Simulation summary

compound  symmetry  system  functional  remark  result  lab value
L12 Ni3Ge  Pm-3m  -  PW91  -  volume 11.5 Å³ per atom  -
BaPbTi2O6  Pmm2  -  PBEsol  -  density 7.037 g/cm³; mean distance to the nearest neighbour 2.043 Å; lattice constant a 3.933 Å; lattice constant b 7.850 Å; lattice constant c 4.099 Å; mean distance from the Ti site to its 6 nearest neighbours 2.002 Å  -
Cd2SSe  P3m1  +0.75% uniaxial strain along [0001]  Stillinger-Weber (force field)  -  lowest optical phonon at the zone centre (negative if imaginary) 84.39 cm⁻¹  -
ordered Si0.5Ge0.25Sn0.25  P-4m2  uniaxial strain ∥ [001]: -3%, transverse dimensions constant  SCAN  -  theoretical smallest direct gap 0.388 eV  -
GaAlN2  P3m1  -  r²SCAN  without LO-TO splitting  highest zone-center phonon 791 cm⁻¹  -
rhombohedral potassium metaniobate  -  -  PBE0  -  theoretical band gap 4.33 eV  -
GaAl2BN4  P3m1  -  MACE-MPA-0 (machine-learned potential)  -  volume 9.8 Å³ per atom  -
MgCdZn2O4  P3m1  -  PBE0@PBE  -  theoretical smallest direct gap 2.679 eV  -
LiNbO3-type zinc tin trioxide  R3c  -  r²SCANh  -  theoretical band gap 2.55 eV  band gap 3.4 eV
HfNbN2  P-6m2  P = 5 GPa  LDA  -  density of states within about 0.2 eV of the Fermi level 0.328 states/eV per atom; mean Fermi velocity 4.802 10⁵ m/s  -
Si2CN4  Aea2  -1% biaxial strain in the (001) plane  PBE  -  lattice constant a 5.473 Å; lattice constant b 13.87 Å; lattice constant c 4.915 Å; density 2.212 g/cm³; mean distance to the nearest neighbour 1.494 Å; shortest distance from Si to its first shell of neighbours 1.687 Å  Si2CN4 (Aea2): a = 5.44, b = 13.58, c = 4.81 Å (powder, diffraction, on the paper's own axes)
Ti3V3C4Si2  P3m1  -  SevenNet-l3i5 (machine-learned potential)  -  volume 11.3 Å³ per atom  -
RhCo  P-6m2  +1% biaxial strain in the (0001) plane  MS2  -  density of states within about 0.2 eV of the Fermi level 0.884 states/eV per atom; mean Fermi velocity 4.121 10⁵ m/s; spin polarisation near the Fermi level -35.28 %; largest spin moment on one atom 2.080 μB  -
Sr2NbTiO6  P4/mmm  P = 2 GPa  PBEsol  -  lattice constant a 3.950 Å; lattice constant c 7.888 Å; density 5.560 g/cm³; mean distance to the nearest neighbour 2.116 Å; shortest distance from Ti to its first shell of neighbours 1.958 Å; longest distance from Ti to its first shell of neighbours 1.975 Å  -
CoFe  Cmmm  -  PBEsol  -  energy relative to the P-6m2 structure -65.96 meV/atom; Poisson's ratio (Hill average) 0.307; longitudinal speed of sound in a polycrystal 6.311 km/s; transverse speed of sound in a polycrystal 3.329 km/s; elastic Debye temperature 500.1 K  -
ordered Hf0.5Zr0.5O2  Cmmm  shear strain of +6.75% between the [100] and [010] directions  PBE  -  lowest optical phonon at the zone centre (negative if imaginary) 106.7 cm⁻¹; mean electronic relative permittivity 4.879; long-wavelength refractive index (mean over directions) 2.209  -